## Al2CS [R3m]
PBE results
lattice constant a: 3.457 Å
c-axis lattice parameter: 18.23 Å
mass density: 2.588 g/cm^3
⟨dNN⟩: 2.044 Å
closest atom–atom distance: 1.914 Å

## CSn [P63mc], gallium on the tin site (GaSn) (site 1 of 3), 4.17% Ga-doped
PBE results
lattice constant a: 3.582 Å
c-axis lattice parameter: 17.59 Å
doped-site bond distance d_avg, averaged over the 4 nearest neighbours: 2.103 Å
relative change in volume per atom: -0.929 %

## δ′-NbN [P63/mmc], Ti substituting for Nb, 25% Ti
PBE results
lattice constant a: 2.974 Å
c-axis lattice parameter: 5.463 Å
doped-site bond distance d_avg, averaged over the 6 nearest neighbours: 2.164 Å
relative change in volume per atom: -2.559 %

## Cd2SeTe2Zn [P3m1], arsenic on the selenium site (AsSe), site fraction 1/4
PBEsol results
lattice constant a: 4.371 Å
c-axis lattice parameter: 10.87 Å
doped-site bond distance d_avg, averaged over the 4 nearest neighbours: 2.568 Å
relative change in volume per atom: -0.570 %

## AgAlNi [I4mm]
PBE results
lattice constant a: 3.005 Å
c-axis lattice parameter: 9.425 Å
mass density: 7.553 g/cm^3
⟨dNN⟩: 2.538 Å
closest atom–atom distance: 2.424 Å

## Ba2O6TiZr [P4/mmm]
LDA results
lattice constant a: 5.710 Å
c-axis lattice parameter: 4.073 Å
mass density: 6.373 g/cm^3
⟨dNN⟩: 2.159 Å
average nearest-neighbor distance around Ba (CN = 12): 2.864 Å

## AlNbO4 [Cmmm], fluorine on the oxygen site (FO) (next to 1 Al and 2 Nb), site fraction 1/16
LDA results
lattice constant a: 6.324 Å
b: 6.540 Å
c-axis lattice parameter: 2.945 Å
doped-site bond distance d_avg, averaged over the 3 nearest neighbours: 2.119 Å
relative change in volume per atom: 0.636 %

## NbSeTe [P-3m1]
PBE+D3(BJ) results
lattice constant a: 3.525 Å
c-axis lattice parameter: 12.96 Å
mass density: 7.132 g/cm^3
⟨dNN⟩: 2.653 Å
average interlayer spacing: 6.479 Å

## HfZrSi2 [Pmc21], W substituting for Hf, 25% W
PBEsol results
lattice constant a: 3.755 Å
b: 5.193 Å
c-axis lattice parameter: 6.798 Å
doped-site bond distance d_avg, averaged over the 7 nearest neighbours: 2.683 Å
relative change in volume per atom: -2.490 %

## ordered Sn0.75Ge0.25O2 [R-3]
r2SCAN results
lattice constant a: 7.011 Å
c-axis lattice parameter: 8.853 Å

## ordered MnS0.5Se0.5 [R-3m], chlorine on the selenium site (ClSe), site fraction 1/7
PBEsol results
lattice constant a: 3.637 Å
c-axis lattice parameter: 17.74 Å
doped-site bond distance d_avg, averaged over the 6 nearest neighbours: 2.803 Å
relative change in volume per atom: -0.839 %

## calcite-type BGaO3 [R-3c], zinc on the gallium site (ZnGa), site fraction 1/8
PBEsol results
lattice constant a: 4.599 Å
c-axis lattice parameter: 14.26 Å
doped-site bond distance d_avg, averaged over the 6 nearest neighbours: 2.068 Å
relative change in volume per atom: 1.057 %

## FeMo [Cmme]
PBEsol results
lattice constant a: 3.103 Å
b: 4.169 Å
c-axis lattice parameter: 8.206 Å
mass density: 9.498 g/cm^3
⟨dNN⟩: 2.486 Å
closest atom–atom distance: 2.407 Å
expt.: FeMo (P42/mnm): density 9 g/cm³

## Fe2SeTe [P-6m2], Cl substituting for Se, 1 in 8
PBE results
lattice constant a: 4.013 Å
c-axis lattice parameter: 5.063 Å
doped-site bond distance d_avg, averaged over the 6 nearest neighbours: 2.674 Å
relative change in volume per atom: 0.866 %

## NbS2Se2Sn [P3m1], iron on the niobium site (FeNb), site fraction 1/4
rev-vdW-DF2 results
remark: doubtful
lattice constant a: 3.599 Å
c-axis lattice parameter: 12.05 Å
doped-site bond distance d_avg, averaged over the 6 nearest neighbours: 2.440 Å
relative change in volume per atom: -0.901 %

## ordered Mg0.5Cd0.5, thin (110)-oriented layer, around 8 Å in thickness
PBE results
lattice constant a: 5.212 Å
b: 6.022 Å
⟨dNN⟩: 2.980 Å
vertical height h between the lowest and highest atoms: 6.065 Å

## ordered Ga0.75Al0.25As [P-42m], germanium on the gallium site (GeGa) (site 2 of 2), (001)-oriented, in-plane biaxial strain of -1.2%, 1 of 12 sites doped
r2SCAN results
lattice constant a: 5.612 Å
c-axis lattice parameter: 5.762 Å
doped-site bond distance d_avg, averaged over the 4 nearest neighbours: 2.506 Å
relative change in volume per atom: 0.731 %

## kesterite-type Cu2S4SnZn, magnesium on the copper site (MgCu) (site 2 of 2), site fraction 1/8
PBE results
lattice constant a: 5.526 Å
c-axis lattice parameter: 11.00 Å
doped-site bond distance d_avg, averaged over the 4 nearest neighbours: 2.457 Å
relative change in volume per atom: 2.413 %

## AlGa3In2N6 [P3m1]
r2SCAN results
lattice constant a: 3.283 Å
c-axis lattice parameter: 16.15 Å

## MnCoS2 [R-3m]
PBE results
lattice constant a: 3.529 Å
c-axis lattice parameter: 16.33 Å
mass density: 5.036 g/cm^3
⟨dNN⟩: 2.419 Å
closest atom–atom distance: 2.386 Å

## Ga2AlN3 [P3m1]
PBE results
lattice constant a: 3.183 Å
c-axis lattice parameter: 7.802 Å
mass density: 5.056 g/cm^3
⟨dNN⟩: 1.935 Å
closest atom–atom distance: 1.900 Å

## Cs2I6Sn [Fm-3m]
PBE results
lattice constant a: 12.05 Å
mass density: 4.353 g/cm^3
⟨dNN⟩: 3.211 Å
closest atom–atom distance: 2.911 Å
expt.: a = 11.642 Å (cubic K2PtCl6 type, 300 K, powder XRD)

## Co4NbTi [F-43m], nickel on the cobalt site (NiCo), site fraction 1/16
LDA results
lattice constant a: 6.540 Å
doped-site bond distance d_avg, averaged over the 6 nearest neighbours: 2.321 Å
relative change in volume per atom: 0.166 %

## N5ScV4 [P4/mmm]
PBEsol results
lattice constant a: 7.038 Å
c-axis lattice parameter: 3.036 Å
mass density: 3.519 g/cm^3
⟨dNN⟩: 1.836 Å
average nearest-neighbor distance around V (CN = 3): 1.821 Å

## C2SiW [P3m1], boron on the carbon site (BC) (next to 3 Si and 1 W), site fraction 1/18
PBEsol results
lattice constant a: 3.111 Å
c-axis lattice parameter: 5.565 Å
doped-site bond distance d_avg, averaged over the 4 nearest neighbours: 1.986 Å
relative change in volume per atom: 0.971 %

## TaNbV2O10 [Pm], N substituting for O (site 10 of 10), 10% N
r2SCAN results
lattice constant a: 3.943 Å
b: 3.715 Å
c-axis lattice parameter: 12.49 Å
average distance from the dopant site to its nearest neighbor: 1.690 Å
relative change in volume per atom: 0.391 %

## Hf2O8SiSn [I-4m2], germanium on the tin site (GeSn), site fraction 1/4
LDA results
lattice constant a: 6.608 Å
c-axis lattice parameter: 6.265 Å
doped-site bond distance d_avg, averaged over the 4 nearest neighbours: 1.729 Å
relative change in volume per atom: -1.599 %

## HfSe2, 2D form
PBE results
lattice constant a: 3.767 Å
⟨dNN⟩: 2.685 Å
vertical height h between the lowest and highest atoms: 3.147 Å
average nearest-neighbor distance around Se (CN = 3): 2.685 Å

## ordered Ga0.25Al0.75N [Cm]
PBEsol results
lattice constant a: 11.45 Å
b: 3.130 Å
c-axis lattice parameter: 5.417 Å
mass density: 4.014 g/cm^3
⟨dNN⟩: 1.898 Å
average nearest-neighbor distance around Ga (CN = 4): 1.940 Å

## Si2CGe [R3m]
r2SCAN results
lattice constant a: 3.455 Å
c-axis lattice parameter: 17.65 Å

## ordered InP0.75As0.25 [R3m], antimony on the arsenic site (SbAs), site fraction 1/4
PBE results
lattice constant a: 4.264 Å
c-axis lattice parameter: 41.82 Å
doped-site bond distance d_avg, averaged over the 4 nearest neighbours: 2.763 Å
relative change in volume per atom: 1.499 %

## brownmillerite Sr2In2O5 [Ima2], P substituting for O (site 3 of 3), 10% P
PBEsol results
lattice constant a: 15.37 Å
b: 6.758 Å
c-axis lattice parameter: 5.855 Å
doped-site bond distance d_avg, averaged over the 2 nearest neighbours: 2.573 Å
relative change in volume per atom: 9.905 %